First-principles data

Within r2SCAN, Au1 Ba1 Sn1 in P-6m2 is found to have a mean atomic volume of 31.5 A^3/atom. Within r2SCAN, Ca2 Li2 O10 Ta3 in I4/mmm is found to have a net magnetic moment μ of 0.00 Bohr magnetons per atom. Within HSEsol, CsNaGa2Te4 in I422 is found to have a calculated direct gap Eg^dir of 1.68 eV and a ρ_calc of 5.14 g/cm^3. When CdGeP2 (I-42d) is measured, the band gap is 1.8 eV and the density is 4.48 g/cm³ (chalcopyrite). chalcopyrite CdGeP2 in I-42d was studied in r2SCANh, where its calculated direct gap Eg^dir equals 1.79 eV, its ρ_calc equals 4.59 g/cm^3 and its decomposition energy (negative if stable) equals -19 meV atom⁻¹. Within HSE06, Br8 Hf1 Th1 in I-4m2 is found to have a calculated band-gap energy of 3.54 eV. Within r2SCAN+rVV10, Be1 Ge1 Mn1 Te4 in I-4 is found to have a ρ_calc of 5.27 g/cm^3 and an energy of cohesion of 3.33 eV per atom. Measurements on Pt3 Pu1 (Pm-3m) find a formation enthalpy of -219 kJ/mol (298 K, Knudsen effusion mass spectrometry). Within PBE, Pt3 Pu1 in Pm-3m is found to have an E_form of -0.69 eV per atom. As measured, Co1 O3 Sr1 (cubic perovskite, Pm-3m) has a saturation moment per atom of 0.5 μB. Co1 O3 Sr1 in P4/mmm was studied in r2SCAN+U, where its net magnetic moment μ equals 0.57 Bohr magnetons per atom. Mn1 Ni2 O4 in Cmmm was studied in r2SCAN+U, where its ρ_calc equals 5.51 g/cm^3 and its decomposition energy (negative if stable) equals 23 meV atom⁻¹. Ba1 C1 N2 in R-3m was studied in PBE, where its net magnetic moment μ equals 0.00 Bohr magnetons per atom. C1 Li1 Ni3 in Pm-3m was studied in r2SCAN (remark: the magnetic order is undecided), where its net magnetic moment μ equals 0.18 Bohr magnetons per atom. Gd1 I1 Se1 in Pmmn was studied in r2SCAN+D3, where its E_form equals -1.92 eV per atom. Within PBE, B1 Li8 Sn1 in R-3m is found to have an E_form of -0.11 eV per atom. Within r2SCAN+U+rVV10, Mn1 O7 Pt3 in R-3 is found to have a largest local moment of 4.06 Bohr magnetons, a magnetisation μ0M of 0.00 T and an energy gain of the FM state over the most stable alternative spin configuration of -4 meV per magnetic atom. Within r2SCAN+rVV10, Cd1 F6 Pt1 in R-3 is found to have an E_form of -1.94 eV per atom. Within r2SCAN, Dy1 Pt1 Sn1 in P-62m is found to have a ρ_calc of 12.27 g/cm^3 and a density of states at the Fermi level of 0.286 per eV per atom.